Compound, Space group, experimental value, Method, Remark, Result
Rb2CaMg(BO3)2, P-3m1, -, "HSE06, of the electrons alone, at long wavelengths", -, birefringence Δn 0.058; refractive index 1.675
GaBr3, P21/c, -, r2SCAN meta-GGA, -, electric field gradient V_zz at the Ga site -9.87 10²¹ V/m²; gallium quadrupole asymmetry parameter 0.69; pure quadrupole resonance frequency of ⁶⁹Ga 21.94 MHz; nuclear quadrupole coupling constant (NQCC) of gallium-69 40.80 MHz
CdAgTlSe2, I-4m2, -, r²SCAN+rVV10, -, ε(0) 48.3
Nb2HfTe2, P4/mmm, -, r²SCAN+rVV10, -, cell volume per atom 23.2 Å^3/atom
BiMnCrTe4, R3m, -, r²SCAN+rVV10, -, formation energy from the elements -0.37 eV atom⁻¹
bismuth tellurium bromide, P3m1, "highest zone-centre phonon = 152 cm⁻¹ (ambient-pressure layered phase, BiTeI type, single crystal, 300 K, Raman spectroscopy)", r²SCAN+D4, without LO-TO splitting, ω_max(Γ) 161 cm⁻¹
AcZrO2N, Pnma, -, r²SCAN+rVV10, -, density ρ 8.31 g/cm³; atomisation energy per atom 7.16 eV atom⁻¹
YRh3Ga2, Imma, -, r²SCAN+rVV10, -, density ρ 8.94 g/cm³; E_compound − E_competing phases 19 meV atom⁻¹; atomisation energy per atom 5.47 eV atom⁻¹; DOS at E_F 0.49 per eV per atom
TaLiB4, P6/mmm, -, r2SCAN meta-GGA, -, lowest zone-centre optical mode frequency 249 cm⁻¹; maximum zone-center phonon frequency without the nonanalytic correction 895 cm⁻¹
Ba2NiTiO6, P-3m1, -, r²SCAN+rVV10, -, density ρ 5.78 g/cm³; E_compound − E_competing phases 76 meV atom⁻¹; atomisation energy per atom 5.82 eV atom⁻¹
CuYBaTe3, Cmcm, -, HSE06 hybrid DFT, -, formation energy from the elements -1.50 eV atom⁻¹
Ti2CH, R-3m, -, r2SCAN meta-GGA, -, density ρ 4.45 g/cm³; E_compound − E_competing phases 16 meV atom⁻¹; atomisation energy per atom 5.62 eV atom⁻¹; DOS at E_F 0.44 per eV per atom